First-principles data

With DFT (r2SCAN), we obtain for fcc Fe₂₃B₆ a V/N of 10.5 Å3/atom. As measured, it has a volume of 10.74 Å³/atom (diffraction). Calculations on orthorhombic intermetallic HfBi (Cmcm) with vdW-DF3-opt2 yield a V/N of 24.4 Å3/atom. Calculations on tetragonal intermetallic TmCr₄Al₈ (I4/mmm) with DFT (r2SCAN) yield a V/N of 16.1 Å3/atom. Calculations on orthorhombic Ba₁₁(CN₂)₂N₆ (Pnn2) with DFT (r2SCAN) yield a V/N of 23.6 Å3/atom. With DFT (r2SCAN), we obtain for V2B (I4/mcm) a V/N of 10.4 Å3/atom. Calculations on TiAs (P63/mmc) with r2SCAN+rVV10 yield a V/N of 17.1 Å3/atom. Calculations on PtTeIBr (P21/m) with rev-vdW-DF2 yield a V/N of 27.7 Å3/atom. With DFT (r2SCAN), we obtain for hexagonal zirconium gallium carbide (Zr₄GaC₃) (P6₃/mmc) a V/N of 15.1 Å3/atom. Calculations on Bi4O7 (P-1) with r2SCANh yield a V/N of 15.5 Å3/atom. Experimentally, Bi4O7 (P-1) has a volume of 15.47 Å³/atom (diffraction). With DFT (r2SCAN), we obtain for monoclinic YBC (C2/m) a V/N of 14.2 Å3/atom. Calculations on rhombohedral Bi₂Sb₂Se₃ (R-3m) with r2SCAN+D4 yield a V/N of 30.1 Å3/atom. With hybrid DFT (HSE06), we obtain for LiTa3O8 (P21/c) a V/N of 11.5 Å3/atom. In experiments on LiTa3O8 (C2/c), the volume is 11.41 Å³/atom (diffraction).